Simulation summary

According to HSE, a P atom occupying a Se lattice site (P_Se) in monoclinic Rb₂Cd₂OSe₂ in C2/m, No. 12 (sublattice concentration 1/8) has a calculated maximum gap around the Fermi energy of 1.049 eV, a calculated energy gap between occupied and unoccupied states of 0.818 eV, a total magnetization of the cell of 1 μ_B and a largest local spin magnetic moment μ_spin of 0.298 μ_B.
At the WC level, a Cu atom occupying a Zn lattice site (Cu_Zn) (4-fold site) in hexagonal LaZn₃N₃ in P6₃/mmc, No. 194 (sublattice concentration 1/18) (remark: doubtful: the moment doesn't fit the electron count, so bands are partly filled on this k-mesh) shows a calculated maximum gap around the Fermi energy of 0.839 eV and a calculated energy gap between occupied and unoccupied states of 0.000 eV.
At the BEEF-vdW level, a neutral S vacancy in Bi2Te2S in P-1 (30-atom cell) shows a calculated maximum gap around the Fermi energy of 0.460 eV and a calculated energy gap between occupied and unoccupied states of 0.000 eV. Measurements on undoped Bi2Te2S (R-3m) find a band gap of 0.22 eV (polycrystal, from the Seebeck coefficient against temperature).
According to MS1, CdI2-type silicon disulfide in P3̄m1, No. 164 has a calculated maximum gap around the Fermi energy of 1.983 eV and a calculated energy gap between occupied and unoccupied states of 1.983 eV.